* orthorhombic GaInSTe in Pmn2₁, No. 31: HSE06@PBE (remark: doubtful: the k-points may have missed a band edge, or a crossing of bands) calculated band gap 1.15 eV
* trigonal magnesium silicon nitride (MgSiN₂) in P3m1, No. 156: GLLB-SC calculated band gap 3.25 eV; vs lab value: MgSiN2 (Pna21): band gap = 5.6 eV (X-ray emission and absorption)
* AlIn2Ga9Se3S9 in P31m: r2SCANh calculated band gap 2.29 eV
* (100)-oriented orthorhombic Al₂W surface in Cmmm, No. 65, 7.3-Å-thick slab: DFT (PBE) calculated band gap 0.00 eV
* (110)-oriented cubic FeTlCs₂F₆ surface in Fm-3m, No. 225, 6.6-Å-thick slab: DFT (PBE) calculated band gap 1.67 eV
* Cd2TeSe in P-4m2: BLYP calculated band gap 0.27 eV
* Zr3Cu4Si2 in P-62m: DFT (LDA) calculated band gap 0.00 eV
* Si in Ia-3, (110) surface, 14.1 Å film, hydrogen-capped: hybrid DFT (HSE06) calculated band gap 0.40 eV; vs lab value: bulk Si (Ia-3): band gap = 0.03 eV (far-infrared transmission)
* (010)-oriented orthorhombic Al₂Mg surface in Cmmm, No. 65, 12.6-Å-thick slab: DFT (PBE) calculated band gap 0.00 eV
* rhombohedral ordered Zn₀.₇₅Cd₀.₂₅Cl₂ in R-3m, No. 166, free-standing 2D crystal, number of layers: 1: DFT (LDA) calculated band gap 4.61 eV
* LiCuO2 in C2/m, (100) surface, 7.5 Å film: HSEsol (remark: doubtful: the step to a band edge, which was taken from another method's bands, may not hold here) calculated band gap 2.14 eV
* (100)-oriented monoclinic Pd₂Pt₃ surface in C2/m, No. 12, 12.0-Å-thick slab: vdW-DF-C09 calculated band gap 0.00 eV